MS2 gives Ca1 N1 O2 Ta1 in Pmc21 a formation energy per atom of -2.46 eV/atom.
GGA-PBE predicts that scheelite SrWO4 has a formation energy per atom of -2.69 eV/atom. Experiment gives it a formation enthalpy of -393 kcal/mol (298 K).
r2SCAN+rVV10, corrected for spin-orbit coupling gives mixed-valence perovskite CsAuI3 a formation energy per atom of -0.80 eV/atom.
HSE gives Cd1 Ge2 Na2 Se6 in Cc a formation energy per atom of -0.70 eV/atom.
B3LYP predicts that chalcopyrite CuAlS2 has a formation energy per atom of -1.11 eV/atom.
PBE0 predicts that α-KHF2 in I4/mcm has a formation energy per atom of -2.36 eV/atom. Measurements on KHF2 (I4/mcm) find a formation enthalpy of -927.8 kJ/mol (298.15 K, evaluated thermochemical table).
B3LYP predicts that Zr2Co in I4/mcm has a formation energy per atom of -0.18 eV/atom. When Zr2Co (I4/mcm) is measured, the formation enthalpy is -79.19 kJ/mol (298 K, direct synthesis calorimetry).
r²SCAN gives LiGaS2 in Pna21 a formation energy per atom of -1.20 eV/atom.